We ran hybrid DFT (HSE06) on tetragonal MgS2Zn [P4/mmm] and found that its calculated smallest valence-to-conduction band gap at the same k-point is 1.920 eV. When tetragonal AlInNi2Pt2Ti2 [P-4m2] (external pressure of 9 GPa) is calculated with DFT-PBEsol (remark: without LO-TO splitting), the highest-frequency Γ mode without LO–TO splitting is 357 cm^-1. When Hg4Zn2S3Se3 [P3m1] is calculated with hybrid DFT (HSE06), the mean atomic volume is 25.6 Å3/atom. When trigonal Al3Ga2InSb6 [P3m1] is calculated with r2SCAN+SOC, the mean atomic volume is 30.2 Å3/atom. We ran mTASK on cubic CdLiPtTa [F-43m] and found that its directionally averaged hole effective mass (harmonic mean) is 0.309 m₀. We ran HLE17 on orthorhombic AlInO3 [Pmn21] and found that its calculated smallest valence-to-conduction band gap at the same k-point is 2.272 eV. We ran MN15-L on monoclinic MgPb2Se4Sn [C2/m] and found that its calculated VBM–CBM gap is 0.48 eV. We ran rev-vdW-DF2 on rhombohedral Br6InNa2Sb [R3] and found that its directionally averaged hole effective mass (harmonic mean) is 0.595 m₀. We ran PET-OMat-S (machine-learned potential) on tetragonal Pb7SnTe8 [P4/mmm] and found that its Hill-averaged shear modulus G_H is 17.99 GPa, its E_VRH is 46.43 GPa, its C11 is 91.25 GPa, its C12 is 9.62 GPa, its C13 is 9.73 GPa and its C33 is 91.44 GPa. Measurements on unstrained Ag5Sr (P6/mmm) find a volume of 21.29 Å³/atom (diffraction). We ran SCAN+rVV10 on hexagonal Ag5Sr [P6/mmm] (+3% equibiaxial strain in (11-20)) and found that its mean atomic volume is 21.7 Å3/atom. We ran DFT (r2SCAN) on tetragonal Bi3GaHf2 [P-4m2] (-3% equibiaxial strain in (001)) and found that its DOS within ~0.2 eV of E_F is 0.369 states/eV per atom, its strain energy per atom is 26.01 meV atom⁻¹ and its average in-plane normal stress (+ tensile, − compressive) is -6.064 GPa. When Ca2Cd3ZnO6 [C2] is calculated with DFT-PBEsol, the average distance from the Ca site to its 4 nearest neighbors is 2.211 Å.